Computed values

Compound	Space group	System	Functional	Remark	Result	measured
Bi4Se3O4	No. 38	-	r²SCAN	-	volume 20 Å³ per atom	-
Ca4Pd	No. 221	-	PBEsol	-	Poisson's ratio (Hill average) 0.277; longitudinal speed of sound in a polycrystal 4.309 km/s; transverse speed of sound in a polycrystal 2.392 km/s; elastic Debye temperature 241.6 K	-
WC-type niobium mononitride	No. 187	-3% biaxial strain in the (10-10) plane	LDA	-	volume 10 Å³ per atom	unstrained NbN (P-6m2): volume = 10.44 Å³/atom (diffraction)
BaCaV2Ni2Sb4	No. 21	-	mBEEF	doubtful: it includes the strain energy of another functional's geometry	energy of mixing from BaVNiSb2 and CaVNiSb2 in the I-4m2 structure 20.29 meV/atom	-
Fe5W3	No. 155	-	PET-OMat-S (machine-learned potential)	-	shear modulus (Hill average) 79.41 GPa; Young's modulus (Hill average) 212.3 GPa; elastic constant C11 309.4 GPa; elastic constant C12 139.4 GPa; elastic constant C13 188.2 GPa; elastic constant C33 309.6 GPa	-
Y3AgO6	P2/m	-	PBEsol	-	volume 13 Å³ per atom	-
Mg2SiSe4	Fd-3m	at 1.5 GPa	PET-OMAD-S (machine-learned potential)	without LO-TO splitting	highest zone-center phonon frequency 401 cm⁻¹	-
Pd3PtAg2Ga2	No. 107	-	PBEsol	-	theoretical band gap 0.0 eV	-